Q: What does DFT (PBEsol) give for Ba4TeS3 (space group Pm-3m)?
A: The formation energy per atom is -2.0 eV per atom.

Q: What does DFT (PBEsol) give for hexagonal Pt$_{2}$Si?
A: The single-crystal elastic constant C33 is 256.6 GPa, the single-crystal elastic constant C44 is 100.6 GPa, the Poisson's ratio (Hill) is 0.410, the longitudinal acoustic velocity (polycrystalline average) is 4.279 km/s, the polycrystalline shear wave velocity is 1.669 km/s and the Debye characteristic temperature from elastic data is 231.7 K.

Task: estimate the DFT (PBEsol) result for delta-TiN (+3.6% uniaxial deformation along [001], cell otherwise fixed).
Answer: resistivity–mean free path product in the basal plane 5.943 10⁻¹⁶ Ω m², ρλ along the c-axis 6.220 10⁻¹⁶ Ω m², ΔE vs. the undeformed cell 21.90 meV/atom and uniaxial tensile stress (negative in compression) 18.94 GPa

Experiment gives Ta (Im-3m) a volume of 18.06 Å³/atom (diffraction).
Q: What does AM05 give for bcc Ta?
A: The volume per atom is 18 Å³/atom.

Q: What does DFT (PBEsol) give for trigonal Ga$_{2}$AlP$_{3}$ (space group P3m1)?
A: The G$_{H}$ is 50.53 GPa, the VRH Young's modulus is 126.7 GPa, the single-crystal elastic constant C11 is 162.3 GPa, the single-crystal elastic constant C12 is 52.18 GPa and the single-crystal elastic constant C13 is 42.40 GPa.

Q: What does DFT (PBEsol) give for RhCuAl4 (space group I422)?
A: The volume per atom is 15 Å³/atom.

Q: What does DFT-LDA give for tetragonal SrMoO$_{4}$?
A: The calculated energy gap is 3.5 eV.

Q: What does SevenNet-l3i5 (machine-learned potential) give for hexagonal NbP (space group P$\bar{6}$m2)?
A: The volume per atom is 16 Å³/atom.

Task: estimate the r2SCAN meta-GGA result for MoRuRhAl (space group P4mm).
Answer: formation energy per atom -0.5 eV per atom

Q: What does PET-OMat-S+D3(BJ) (machine-learned potential) give for trigonal Al$_{3}$PAs$_{2}$ (space group P3m1)?
A: The single-crystal elastic constant C44 is 36.17 GPa, the Poisson's ratio (Hill) is 0.274, the hardness (Vickers, empirical estimate) is 6.227 GPa, the longitudinal acoustic velocity (polycrystalline average) is 6.330 km/s, the polycrystalline shear wave velocity is 3.530 km/s and the Debye characteristic temperature from elastic data is 418.3 K.

Task: estimate the DFT (PBEsol) result for rhombohedral Al4C3 (space group R-3m) (+1.6% uniaxial strain along [0001]).
Answer: strain averaged over the two transverse directions -0.186 %

When Zn (P63/mmc) is measured, a = 2.665, c = 4.947 Å (293 K) and the density is 7.133 g/cm³ (at STP).
Task: estimate the DFT (PBEsol) result for hcp Zn (space group P63/mmc).
Answer: lattice constant a 2.634 angstrom, unit cell dimension c 4.668 angstrom, mass density 7.742 g/cc, mean NN distance 2.634 angstrom, shortest Zn nearest-neighbour distance 2.634 angstrom and longest Zn–X distance (X = first-shell neighbor) 2.786 angstrom

As measured, unstrained C (Fd-3m) has a volume of 5.67 Å³/atom (diffraction).
Q: What does PET-OMat-S (machine-learned potential) give for cubic C (space group Fd$\bar{3}$m) (uniaxial [001] strain of +1.6%)?
A: The volume per atom is 6 Å³/atom.

Q: What does PBE+SOC give for hexagonal RuCu (space group P$\bar{6}$m2)?
A: The N(E) within ~0.2 eV of E$_{F}$ is 1.241 states/eV per atom and the ⟨v$_{F}$⟩ is 3.597 10⁵ m/s.

Q: What does PET-OMAD-S (machine-learned potential) give for CaRu2As2 (space group I4/mmm)?
A: The compression modulus is 103 GPa.

Q: What does PBEsol on HSE06 bands with spin–orbit coupling give for tetragonal InB$_{2}$N$_{2}$P (space group I$\bar{4}$m2)?
A: The isotropically averaged electron mobility μ$_{e}$ at 300 K is 260.0 cm2/V·s, the electron mobility (⊥ c, 300 K) is 278.8 cm2/V·s, the c-axis electron mobility at 300 K is 222.4 cm2/V·s, the 300 K hole mobility μ$_{p}$, avg. over crystal directions is 147.3 cm2/V·s, the basal-plane hole mobility at 300 K is 181.5 cm2/V·s and the hole mobility μ$_{h}$ along [001] at 300 K is 78.96 cm2/V·s.

In experiments on CsCl (CsCl structure, Pm-3m), the longitudinal speed of sound is 2.839 km/s (polycrystal, derived from elastic constants and density, VRH average). In experiments on CsCl (CsCl type, Pm-3m), the shear modulus is 9.91 GPa (293 K, Hill average from single-crystal constants, ultrasonic pulse) and the transverse speed of sound is 1.576 km/s (293 K, Hill average from single-crystal constants, ultrasonic pulse). In experiments on CsCl (Pm-3m), the Young's modulus is 25 GPa. In experiments on CsCl (cubic, Pm-3m), the Poisson's ratio is 0.27 (polycrystal, 293 K).
Q: What does PET-OMAD-S (machine-learned potential) give for rock salt CsCl (space group Fm$\bar{3}$m)?
A: The G$_{H}$ is 6.56 GPa, the VRH Young's modulus is 17.12 GPa, the energy relative to the CsCl-type phase is -12.99 meV/atom, the Poisson's ratio (Hill) is 0.304, the longitudinal acoustic velocity (polycrystalline average) is 2.612 km/s and the polycrystalline shear wave velocity is 1.385 km/s.

Q: What does PET-OMat-S (machine-learned potential) give for tetragonal RhPtNiAl$_{3}$ (space group P4mm)?
A: The formation energy per atom is -0.9 eV per atom.

Measurements on unstrained Zr2Ni (I4/mcm) find a volume of 18.47 Å³/atom (diffraction).
Task: estimate the PET-OMAD-S (machine-learned potential) result for tetragonal Zr$_{2}$Ni (space group I4/mcm) (uniaxial [100] strain of -1.2%).
Answer: volume per atom 18 Å³/atom

Q: What does r2SCAN meta-GGA give for WGe (space group P-6m2)?
A: The resistivity–mean free path product in the basal plane is 30.38 10⁻¹⁶ Ω m² and the ρλ along the c-axis is 14.58 10⁻¹⁶ Ω m².

When unstrained ZnO (P63mc) is measured, the longitudinal speed of sound is 6350 m/s and the transverse speed of sound is 2.73 km/s (303 K). When unstrained ZnO (wurtzite, P63mc) is measured, the Debye temperature is 400 K (300 K).
Q: What does DFT (PBEsol) give for wurtzite ZnO (+2.4% isotropic strain within the (0001) plane)?
A: The longitudinal acoustic velocity (polycrystalline average) is 5.752 km/s, the polycrystalline shear wave velocity is 2.697 km/s and the Debye characteristic temperature from elastic data is 394.3 K.

Task: estimate the AM05 result for hexagonal Li$_{3}$P (space group P6$_{3}$/mmc) (+1% isotropic strain within the (0001) plane).
Answer: calculated energy gap 0.7 eV

Task: estimate the r2SCAN meta-GGA result for NaCl-type SrS (-0.75% isotropic strain within the (001) plane) (remark: doubtful).
Answer: effective mass of electrons 0.41 mₑ

Q: What does DFT (PBEsol) give for Al4As3Sb (space group P3m1)?
A: The effective mass of electrons is 0.14 mₑ.